| Compound | Symmetry | System | Functional | Result | measured |
|---|---|---|---|---|---|
| HfS4Sn | - | two-dimensional structure | DFT-PBEsol | electron affinity 6.26 eV | - |
| AgCuF2 | P4/mmm | - | DFT-PBE | mean Fermi velocity 1.719 10⁵ m/s | - |
| NbS2 | P-3m1 | - | PBE+D3(BJ) | density 4.783 g/cm³; mean distance to the nearest neighbour 2.467 Å; lattice constant a 3.317 Å; lattice constant c 5.722 Å; mean distance from the Nb site to its 6 nearest neighbours 2.467 Å | NbS2 (P-3m1): a = 3.42, c = 5.938 Å (film, 293 K, synchrotron powder XRD); NbS2 (phase not stated): density = 4.4 g/cm³ |
| NbSe2 | - | two-dimensional structure | DFT-r2SCAN | density of states within about 0.2 eV of the Fermi level 0.896 states/eV per atom | - |
| TiCo | P-6m2 | - | DFT-PBEsol | lattice constant a 2.815 Å; density 6.820 g/cm³; mean distance to the nearest neighbour 2.496 Å | - |
| PdAuGe2 | Pmn21 | - | PET-OMAD-S (machine-learned potential) | bulk modulus 120 GPa | - |
| PbSi3C4 | P3m1 | +1.5% uniaxial strain along [11-20], other dimensions held | MACE-MPA-0 (machine-learned potential) | energy relative to the unstrained cell 2.828 meV/atom; uniaxial stress, positive in tension 4.776 GPa | - |
| Ba2BiO6Ta | C2/m | biaxially strained by -0.5% in the (001) plane | PET-OMAD-S (machine-learned potential) | energy relative to the unstrained cell 0.443 meV/atom; mean in-plane stress, positive in tension -0.905 GPa | - |